We ran r2SCAN meta-GGA on the (11-20) facet of HgZnSeTe in P3m1 (film thickness 6.5 Å) and found that its ionization potential is 5.74 eV.
When TaTi₄C₅ in R-3m is calculated with PET-MAD-S 1.6 (machine-learned potential), the shear modulus (Hill average) is 174.2 GPa, the Young's modulus (Hill average) is 421.4 GPa, the elastic constant C11 is 467.2 GPa, the elastic constant C12 is 121.9 GPa, the elastic constant C13 is 138.0 GPa and the elastic constant C33 is 444.2 GPa.
When a V_As× center in NiAs-type AlAs in P6₃/mmc (72-atom supercell, As-rich conditions) is calculated with SevenNet-l3i5 (machine-learned potential), the defect formation energy is 1.38 eV.
We ran r2SCAN meta-GGA on TaNb₂N₃ in Amm2 and found that its density of states within about 0.4 eV of the Fermi level is 0.104 states/eV per atom.
We ran DFT (PBEsol) on the (001) facet of CuAl₄ in I4/m (film thickness 7.9 Å) and found that its surface energy is 1.07 J/m².
When the (110) facet of B2 CsH (film thickness 10.9 Å) is calculated with DFT (PBE), the ionization potential is 2.87 eV.
When the (110) facet of ZrPtGe in F-43m (film thickness 8.7 Å) is calculated with HSE06 hybrid DFT, the ionization potential is 4.14 eV.
We ran PET-OMat-S (machine-learned potential) on the (11-20) surface of Y2ScAlO6 in P-6m2 (5.3 Å film) and found that its surface energy is 1.15 J/m².
We ran DFT (PBEsol) on a V_As× center (site 1 of 2) in Al₃PAs₂ in Cc (36-atom supercell) and found that its mean outward shift of the defect site's first shell of neighbours is -0.233 Å and its largest shift of a host atom is 0.569 Å.
Experiment gives K2Sn2O3 (R-3m) a volume of 21.28 Å³/atom (diffraction). We ran PBE+D3(BJ) on rhombohedral K₂Sn₂O₃ and found that its volume is 21.2 Å³ per atom.
We ran DFT (PBE) on the (110) facet of NbN in I4₁md (film thickness 17.5 Å) and found that its ionization potential is 2.89 eV.
When the (0001) facet of corundum-type In₂S₃ (film thickness 8.8 Å) is calculated with RPBE, the ionization potential is 6.78 eV.
When NbAs₂ in C2/m is calculated with AM05 (remark: doubtful: it includes the strain energy of another functional's geometry), the energy of formation is -0.58 eV per atom.
When a F_O center (next to 4 Be) in Be₃CuO₄ in Amm2 (sublattice concentration 1/16) is calculated with DFT (PBE), the net spin moment of the cell is 2.995 μB and the largest spin moment on one atom is 0.480 μB.
When In₃Ga₂P₅ in I-4m2 is calculated with DFT (PBE) (remark: without LO-TO splitting), the top optical phonon is 343 cm⁻¹.
We ran DFT (PBEsol) on the (11-20) facet of InGaTe₂ in R-3m (film thickness 6.3 Å) and found that its mean distance to the nearest neighbour is 2.806 Å and its distance between the film's outermost nuclei is 5.349 Å.
When a Bi_Zn center in CdZnSeTe in R3m (sublattice concentration 1/7) is calculated with DFT (PBE), the calculated widest gap near the Fermi level is 0.708 eV and the calculated gap between filled and empty levels is 0.000 eV.
When WMo2 in P-3m1 is calculated with DFT (PBEsol), the volume is 15.5 Å³ per atom.
When MgAl₂Se₄ in Fd-3m is calculated with SevenNet-l3i5 (machine-learned potential), the energy of formation is -0.95 eV per atom.
We ran MACE-MPA-0 (machine-learned potential) on TiNiS₂ in Imm2 (remark: without LO-TO splitting) and found that its top optical phonon is 303 cm⁻¹.
When Nb2TiC3 in Immm is calculated with DFT (PBE), the density of states within about 0.2 eV of the Fermi level is 0.332 states/eV per atom.
When InGa₂Al₂Sb₅ in R3m is calculated with MACE-MPA-0+D3(BJ) (machine-learned potential), the energy of formation is -0.08 eV per atom.
When SiGe in P-3m1 is calculated with HSE06 hybrid DFT, the calculated smallest direct gap is 0.677 eV.
We ran DFT (PBE) on a Ru_Co center in B2 CoFe (6.25% Ru substitution) and found that its net spin moment of the cell is 71.47 μB and its largest spin moment on one atom is 2.794 μB.